First-principles data

| Formula | Symmetry | System | Theory | Mean atomic volume [A^3/atom] | lab value |
|---|---|---|---|---|---|
| triclinic Sc<sub>2</sub>TeSe<sub>3</sub> | P1 | -4.5% biaxial strain in the (010) plane | DFT (LDA) | 22.8 | - |
| tetragonal SrRu<sub>2</sub>Si<sub>2</sub> | I4/mmm | - | hybrid DFT (HSE06) | 18.3 | - |
| orthorhombic Sn<sub>2</sub>Ge<sub>3</sub>C | Imm2 | - | MS-PBEl | 22.3 | - |
| eta-AuSn<sub>4</sub> | Ccce | - | DFT (LDA) | 24.6 | AuSn4 (Aea2): volume = 24.84 Å³/atom (diffraction) |
| rock-salt YN | Fm-3m | - | DFT (r2SCAN) | 14.7 | volume = 14.50 Å³/atom (diffraction) |
| cubic monocalcium silicate perovskite | - | +1.5% biaxial strain in the (110) plane | B1WC | 9.2 | unstrained CaSiO3 (P-1): volume = 12.18 Å³/atom (diffraction) |
| tetragonal RhNiZn<sub>2</sub> | P4/mmm | - | hybrid DFT (HSE06) | 12.7 | - |
| Ga3In2N4Sb | Imm2 | - | hybrid DFT (HSE06) | 17.0 | - |
| InGaS2 | P3m1 | - | HSE06+D3(BJ) | 23.0 | - |
| cubic AgSnBi | F-43m | - | PET-OMat-S (machine-learned potential) | 28.0 | - |
| tetragonal CdMg<sub>4</sub>SSe<sub>4</sub> | I-4m2 | - | hybrid DFT (HSE06) | 26.1 | - |
| rhombohedral Pb<sub>3</sub>ZnSe<sub>2</sub>Te<sub>2</sub> | R-3m | - | rev-vdW-DF2 | 30.1 | - |
| AuGaS2 | R-3m | - | WC | 20.2 | - |
| BaZrO3 | Cmmm | - | DFT (PBEsol) | 15.0 | BaZrO3 (Pm-3m): volume = 14.73 Å³/atom (diffraction) |
| tetragonal Sc<sub>2</sub>S | I4/mmm | - | PET-OMAD-S (machine-learned potential) | 16.9 | - |
| trigonal GaAl<sub>3</sub>As<sub>3</sub>Sb | P3m1 | +1.2% biaxial strain in the (0001) plane | PET-MAD-S 1.6 (machine-learned potential) | 25.0 | - |
| rhombohedral Li<sub>7</sub>TaO<sub>6</sub> | R3 | +1.2% uniaxial strain along [0001] | WC | 9.4 | - |
| triclinic Cr<sub>4</sub>Mg | P-1 | - | DFT (r2SCAN) | 12.5 | - |
| KInCl3 | R3 | - | DFT (r2SCAN) | 31.7 | - |
| Mg2Zn2S3Se | P3m1 | - | DFT (LDA) | 21.2 | - |
| HgZn4Te5 | I-4m2 | - | DFT (PBEsol) | 29.1 | - |
| L12 Ni<sub>3</sub>Sn | - | +1.6% uniaxial strain along [001] | SCAN+rVV10 | 12.4 | unstrained Ni3Sn (Pm-3m): volume = 13.03 Å³/atom (diffraction) |
| A15 Cr<sub>3</sub>Pt | - | at 1.5 GPa | DFT (PBEsol) | 12.2 | Cr3Pt (Pm-3n) at ambient pressure: volume = 13.08 Å³/atom (diffraction) |
| ZnGa2Se2Te2 | P1 | - | DFT (r2SCAN) | 27.5 | - |
| tetragonal Y<sub>2</sub>AsN | P4/mmm | at 5 GPa | hybrid DFT (HSE06) | 19.0 | - |
| monoclinic Sn<sub>2</sub>HfGeN<sub>4</sub> | Cm | - | OFR2 | 15.2 | - |
| monoclinic bismuth orthoniobate (BiNbO<sub>4</sub>) | C2/c | -1% biaxial strain in the (001) plane | LC-ωPBE | 12.8 | unstrained BiNbO4 (P-1): volume = 13.55 Å³/atom (diffraction) |
| Hf2SiPTe2 | P-4m2 | - | HSE06+D3(BJ) | 20.6 | - |
| tetragonal vanadium digermanide (VGe<sub>2</sub>) | I4/mmm | - | DFT (r2SCAN) | 14.5 | - |
| tetragonal Ba<sub>2</sub>CrO<sub>4</sub> | I4/mmm | - | DFT (r2SCAN) | 14.7 | Ba2CrO4 (Pna21): volume = 16.76 Å³/atom (diffraction) |
| Rb2YScSe4 | P2/m | - | DFT (r2SCAN) | 29.2 | - |
| trigonal MgBe<sub>2</sub>Sb<sub>2</sub> | P-3m1 | - | DFT (r2SCAN) | 20.3 | - |